Task: estimate the PBEsol result for B20 manganese monosilicide (under biaxial strain of +1% in the (110) plane).
Answer: calculated density 6.031 g/cm³, average nearest-neighbour interatomic distance 2.276 Å, shortest Si nearest-neighbour distance 2.268 Å, maximum first-shell bond length around silicon 2.799 Å and strain perpendicular to the (110) plane -0.547 %
In the lab, unstrained MnSi (cubic, P213) shows a density of 5.9 g/cm³.

Task: estimate the PBEsol result for AgNaTa2O6 [Amm2].
Answer: calculated density 7.926 g/cm³, average nearest-neighbour interatomic distance 2.134 Å, cell parameter a 7.905 Å, cell parameter along the b axis 5.587 Å, lattice parameter c 5.587 Å and average distance from the Ag site to its 12 nearest neighbors 2.811 Å

Q: What does r²SCAN give for Ag1 Ni7 [R-3m, #166]?
A: The calculated density is 9.386 g/cm³, the average nearest-neighbour interatomic distance is 2.456 Å, the cell parameter a is 2.541 Å, the lattice parameter c is 49.26 Å and the average distance from the Ni site to its 12 nearest neighbors is 2.516 Å.

Q: What does r²SCAN give for V7Cu [I4/mmm]?
A: The calculated density is 6.686 g/cm³, the average nearest-neighbour interatomic distance is 2.533 Å, the cell parameter a is 4.174 Å, the lattice parameter c is 11.98 Å and the average distance from the Cu site to its 8 nearest neighbors is 2.585 Å.

Q: What does r²SCAN give for Co1 Hf2 Ni1 Si4 [Pm, #6]?
A: The calculated density is 8.867 g/cm³, the average nearest-neighbour interatomic distance is 2.432 Å, the cell parameter a is 5.142 Å, the cell parameter along the b axis is 3.821 Å, the lattice parameter c is 6.137 Å and the cell angle beta (conventional cell) is 114.3 degrees.

Task: estimate the PBEsol result for Ca4 Pb2 Zn1 [R-3m, #166].
Answer: calculated density 4.990 g/cm³, average nearest-neighbour interatomic distance 3.229 Å, cell parameter a 5.325 Å, lattice parameter c 26.02 Å and average distance from the Zn site to its 8 nearest neighbors 3.240 Å

Task: estimate the PBEsol result for Cu5 Mo1 Ni1 [Cm, #8].
Answer: calculated density 9.485 g/cm³, average nearest-neighbour interatomic distance 2.492 Å, cell parameter a 8.491 Å, cell parameter along the b axis 2.504 Å, lattice parameter c 7.825 Å and cell angle beta (conventional cell) 96.19 degrees

Q: What does PBEsol give for SrNb2O5 [Cmmm]?
A: The calculated density is 5.993 g/cm³, the average nearest-neighbour interatomic distance is 2.093 Å, the cell parameter a is 4.092 Å, the cell parameter along the b axis is 12.14 Å, the lattice parameter c is 3.942 Å and the first-shell ⟨d⟩ at the Nb site is 1.974 Å.

Q: What does PBEsol give for PbSiO3 [P2/c]?
A: The calculated density is 6.321 g/cm³, the average nearest-neighbour interatomic distance is 1.762 Å, the cell parameter a is 11.20 Å, the cell parameter along the b axis is 7.050 Å, the lattice parameter c is 12.99 Å and the cell angle beta (conventional cell) is 119.5 degrees.
Measurements on it find a density of 6.49 g/cm³ (alamosite, monoclinic) and a = 11.195, b = 7.037 Å (single crystal, single-crystal X-ray diffraction, on the paper's own axes).

Task: estimate the PBEsol result for Br4 Cs2 F2 Mn1 [I4/mmm, #139].
Answer: calculated density 4.132 g/cm³, average nearest-neighbour interatomic distance 2.499 Å, cell parameter a 7.199 Å, lattice parameter c 10.52 Å and first-shell ⟨d⟩ at the Br site 2.440 Å

Task: estimate the PBEsol result for B1 Pb1 Tm3 [Pm-3m, #221].
Answer: calculated density 9.938 g/cm³, average nearest-neighbour interatomic distance 2.679 Å, cell parameter a 4.948 Å and average distance from the B site to its 6 nearest neighbors 2.474 Å

Task: estimate the PBEsol result for GdMnRuGa2 [I-4m2].
Answer: calculated density 8.802 g/cm³, average nearest-neighbour interatomic distance 2.599 Å, cell parameter a 3.899 Å, lattice parameter c 11.23 Å and average distance from the Ga site to its 5 nearest neighbors 2.496 Å

Task: estimate the r²SCAN result for As1 Lu2 Te1 [P-3m1, #164].
Answer: calculated density 9.086 g/cm³, average nearest-neighbour interatomic distance 2.887 Å, cell parameter a 4.077 Å and lattice parameter c 28.05 Å

Q: What does r²SCAN give for In1 N2 Zr1 [Fd-3m, #227]?
A: The calculated density is 7.761 g/cm³, the average nearest-neighbour interatomic distance is 2.319 Å and the cell parameter a is 9.288 Å.

Q: What does r²SCAN give for Rh1 Ru3 [Pmm2, #25]?
A: The calculated density is 12.40 g/cm³, the average nearest-neighbour interatomic distance is 2.648 Å, the cell parameter a is 2.706 Å, the cell parameter along the b axis is 4.282 Å, the lattice parameter c is 4.692 Å and the average distance from the Rh site to its 12 nearest neighbors is 2.680 Å.

Task: estimate the r²SCAN result for VFe [P4/mmm] (remark: doubtful).
Answer: calculated density 6.997 g/cm³, average nearest-neighbour interatomic distance 2.544 Å, cell parameter a 2.934 Å, lattice parameter c 2.943 Å and average distance from the Fe site to its 12 nearest neighbors 2.674 Å

Q: What does r²SCAN give for La1 Pd4 Zn1 [P-6m2, #187]?
A: The calculated density is 9.518 g/cm³, the average nearest-neighbour interatomic distance is 2.728 Å, the cell parameter a is 5.457 Å, the lattice parameter c is 4.262 Å and the closest interatomic contact involving palladium is 2.639 Å.

Task: estimate the r²SCAN result for Al4 Y1 Zn1 [F-43m, #216].
Answer: calculated density 3.828 g/cm³, average nearest-neighbour interatomic distance 2.874 Å, cell parameter a 7.691 Å and average distance from the Zn site to its 16 nearest neighbors 3.224 Å

Task: estimate the PBEsol result for Al1 Fe3 Mo2 [P4/mmm, #123].
Answer: calculated density 8.558 g/cm³, average nearest-neighbour interatomic distance 2.522 Å, cell parameter a 2.895 Å, lattice parameter c 8.948 Å and average distance from the Mo site to its 14 nearest neighbors 2.713 Å

Q: What does r²SCAN give for Hg1 Pb1 Se2 [Pnma, #62]?
A: The calculated density is 8.163 g/cm³, the average nearest-neighbour interatomic distance is 2.681 Å, the cell parameter a is 7.753 Å, the cell parameter along the b axis is 4.181 Å, the lattice parameter c is 14.20 Å and the closest interatomic contact involving lead is 2.948 Å.

Q: What does r²SCAN give for Mg1 Pb1 S1 Se1 [P2/m, #10]?
A: The calculated density is 5.878 g/cm³, the average nearest-neighbour interatomic distance is 2.871 Å, the cell parameter a is 7.079 Å, the cell parameter along the b axis is 4.092 Å, the lattice parameter c is 7.082 Å and the cell angle beta (conventional cell) is 109.4 degrees.

Q: What does PBEsol give for Bi5 C1 N4 [I4/m, #87]?
A: The calculated density is 10.98 g/cm³.

Task: estimate the PBEsol result for Ag1 Fe2 Ni4 Pt1 [P4/mmm, #123].
Answer: calculated density 11.16 g/cm³, average nearest-neighbour interatomic distance 2.557 Å, cell parameter a 3.680 Å, lattice parameter c 7.135 Å and average distance from the Ag site to its 12 nearest neighbors 2.583 Å

Q: What does r²SCAN give for Al5 Ir2 Ti1 [I4/mmm, #139]?
A: The calculated density is 7.907 g/cm³, the average nearest-neighbour interatomic distance is 2.584 Å, the cell parameter a is 4.026 Å, the lattice parameter c is 14.70 Å and the average distance from the Ir site to its 12 nearest neighbors is 2.676 Å.

Q: What does HSE06 give for zinc-blende strontia?
A: The calculated density is 3.939 g/cm³, the average nearest-neighbour interatomic distance is 2.421 Å, the cell parameter a is 5.590 Å and the closest interatomic contact involving strontium is 2.421 Å.
As measured, SrO (rock salt, Fm-3m) has a density of 5.009 g/cm³ (298 K, X-ray density).

Q: What does r²SCAN give for Al1 Au4 Mg3 [I4/mmm, #139]?
A: The calculated density is 10.79 g/cm³, the average nearest-neighbour interatomic distance is 2.788 Å, the cell parameter a is 4.584 Å, the lattice parameter c is 13.00 Å and the average distance from the Au site to its 14 nearest neighbors is 2.996 Å.

Q: What does r²SCAN give for As1 Cu2 La1 P1 [Fmm2, #42]?
A: The calculated density is 6.912 g/cm³ and the average nearest-neighbour interatomic distance is 2.529 Å.

Task: estimate the r²SCAN result for Hg4 S1 Se5 Zn2 [P3m1, #156].
Answer: calculated density 7.044 g/cm³, average nearest-neighbour interatomic distance 2.547 Å, cell parameter a 4.202 Å, lattice parameter c 20.97 Å and average distance from the Zn site to its 4 nearest neighbors 2.500 Å

Task: estimate the r²SCAN result for TaNb3As2N2 [Cm].
Answer: calculated density 9.401 g/cm³, average nearest-neighbour interatomic distance 2.346 Å, cell parameter a 11.41 Å, cell parameter along the b axis 3.123 Å, lattice parameter c 6.563 Å and cell angle beta (conventional cell) 105.5 degrees

Q: What does r2SCAN+rVV10 give for ordered In0.5Al1.5S0.5Te2.5 [Cm, #8]?
A: The calculated density is 4.780 g/cm³, the average nearest-neighbour interatomic distance is 2.538 Å, the cell parameter a is 20.73 Å, the cell parameter along the b axis is 4.161 Å, the lattice parameter c is 7.103 Å and the cell angle beta (conventional cell) is 100.9 degrees.

Q: What does r²SCAN give for Co2 Ga2 Yb1 [I4/mmm, #139] (under biaxial strain of -2% in the (001) plane)?
A: The calculated density is 9.150 g/cm³, the average nearest-neighbour interatomic distance is 2.467 Å, the shortest Co nearest-neighbour distance is 2.315 Å and the maximum first-shell bond length around cobalt is 2.315 Å.

Q: What does r²SCAN give for SnZrTi2O8 [P422]?
A: The calculated density is 5.715 g/cm³, the average nearest-neighbour interatomic distance is 1.927 Å, the cell parameter a is 5.076 Å, the lattice parameter c is 4.890 Å and the average distance from the Sn site to its 8 nearest neighbors is 2.190 Å.